Calculated properties

We ran DFT-r2SCAN on CeTi2Si2C [No. 123] and found that its mass per unit volume is 5.11 g/cm³, its cohesion energy is 5.88 eV atom⁻¹ and its density of states at the Fermi energy is 0.539 per eV per atom.

When Tb3Pd4Ge4 [Immm] is calculated with DFT-PBE, the mass per unit volume is 9.44 g/cm³, the ΔE vs. competing phases is -1 meV per atom and the density of states at the Fermi energy is 0.66 per eV per atom.

When BeF2 [C2/c] is calculated with DFT-r2SCAN, the magnetization M is 0.00 Bohr magnetons per atom.

When LaBTe3 [No. 155] is calculated with rev-vdW-DF2, the atomic volume is 36.2 A^3/atom.

We ran DFT-HSE06 on Nb3TeSe2Cl3 [No. 8] and found that its calculated band gap Eg is 1.47 eV.

When Y3Pt3BiSb2 [I-4m2] is calculated with DFT-PBE, the atomic volume is 24.6 A^3/atom.

When Sc2InGa [No. 47] is calculated with DFT-r2SCAN, the largest atomic magnetic moment is 0.31 μB, the saturation magnetization is 0.00 T, the magnitude of the spin polarization at the Fermi level is 0.0 % and the min(E_non-FM) − EFM is -6 meV per magnetic atom.

When AgLaOTe [No. 129] is calculated with r2SCAN+rVV10, the magnetization M is 0.00 Bohr magnetons per atom.

We ran HSEsol on RbLaBr4 [No. 166] and found that its ΔEf is -2.11 eV atom⁻¹.

We ran PBEsol+DMFT at 600 K on sodium ferrite [No. 152] (double counting: following, kelvin: 600) and found that its share of the density of states projected onto magnetic ions at the poorer gap edge in dynamical mean-field theory (0 if there is no gap or a wide band sets it) is 43 %.

When NiTa3S6 [Cm] is calculated with DFT-r2SCAN (remark: the magnetic order is undecided), the largest atomic magnetic moment is 1.29 μB, the saturation magnetization is 0.11 T, the magnitude of the spin polarization at the Fermi level is 22 % and the min(E_non-FM) − EFM is 1 meV per magnetic atom.

When Ti4Re2Cu [No. 107] is calculated with DFT-r2SCAN, the atomic volume is 15.1 A^3/atom.

When BaSrF4 [No. 11] is calculated with a learned potential, which relaxed it where DFT didn't, the volume after relaxation with a machine-learning potential only is 16.97 A^3/atom, the formation energy after relaxation with a machine-learned potential only is -4.152 eV atom⁻¹ and the E_hull (ML potential only, no DFT relaxation) is 81 meV per atom.

When Ba3Zr3O6N2 [No. 12] is calculated with r2SCAN+rVV10, the magnetization M is 0.00 Bohr magnetons per atom.

When TiCoB [P-62m] is calculated with DFT-PBEsol, the ΔEf is -0.78 eV atom⁻¹.

We ran r2SCANh on AlSiS3 [No. 12] and found that its ΔEf is -0.94 eV atom⁻¹.

When Li3Y2P3 [No. 166] is calculated with r2SCAN+rVV10, the mass per unit volume is 3.43 g/cm³, the ΔE vs. competing phases is 2 meV per atom and the cohesion energy is 4.37 eV atom⁻¹.

When Lu3ScO6 [No. 148] is calculated with DFT-r2SCAN, the magnetization M is 0.00 Bohr magnetons per atom.

We ran DFT-r2SCAN on SrAgP [No. 189] and found that its atomic volume is 22.4 A^3/atom. Experiment gives SrAgP (P63/mmc) a volume of 23.09 Å³/atom (diffraction).

When Mo5O2F13 [No. 65] is calculated with DFT-r2SCAN, the largest atomic magnetic moment is 1.67 μB, the saturation magnetization is 0.00 T, the magnitude of the spin polarization at the Fermi level is 0.0 % and the min(E_non-FM) − EFM is -62 meV per magnetic atom.

When CsNaCrF6 [No. 216] is calculated with r2SCAN+U (remark: the magnetic order is undecided), the magnetization M is 0.22 Bohr magnetons per atom.

We ran r2SCAN+rVV10 on TlNi2Se2 [No. 139] and found that its largest atomic magnetic moment is 0.75 μB, its saturation magnetization is 0.00 T, its magnitude of the spin polarization at the Fermi level is 0.0 % and its min(E_non-FM) − EFM is -9 meV per magnetic atom.

We ran DFT-HSE06 on PdGeTeO6 [P312] and found that its calculated smallest valence-to-conduction band separation at the same k-point is 3.50 eV and its mass per unit volume is 6.50 g/cm³.

When Fe2VO5 [No. 36] is calculated with r2SCAN+U, the calculated smallest valence-to-conduction band separation at the same k-point is 1.29 eV.

We ran DFT-r2SCAN on LiLa2RuO6 [No. 14] and found that its largest atomic magnetic moment is 1.55 μB, its saturation magnetization is 0.00 T and its min(E_non-FM) − EFM is -17.9 meV per magnetic atom. In experiments on it, the ordered moment is 2.2 μB (for Ru, give or take 0.2, by neutron diffraction).

When Th2SnS5 [No. 55] is calculated with r2SCAN+rVV10, the magnetization M is 0.00 Bohr magnetons per atom.

When B33 ZrNi is calculated with r2SCAN+rVV10, the magnetization M is 0.00 Bohr magnetons per atom.

When trigonal selenium is calculated with DFT-PBE, the mass per unit volume is 4.40 g/cm³, the ΔE vs. competing phases is 7 meV per atom and the cohesion energy is 2.62 eV atom⁻¹. In the lab, it shows a density of 4.79 g/cm³ (metallic, 298 K) and a cohesive energy of 2.35 eV per atom (sublimation energy).

We ran DFT-r2SCAN on SnGeSe2 [No. 11] and found that its magnetization M is 0.00 Bohr magnetons per atom.

We ran PBE against the same mixture on Y3Pd4Si4 [No. 71] (compare: mixture) and found that its PBE energy relative to the mixture of competing phases is 27 meV per atom.

We ran DFT-r2SCAN on monoclinic double perovskite Sr2NiTeO6 and found that its largest atomic magnetic moment is 1.65 μB, its saturation magnetization is 0.00 T and its min(E_non-FM) − EFM is -32 meV per magnetic atom.

When cesium sodium hexacyanoferrate(III) [No. 14] is calculated with DFT-r2SCAN, the atomic volume is 19.6 A^3/atom. As measured, Cs2NaFe(CN)6 (P21/c) has a volume of 19.83 Å³/atom (diffraction).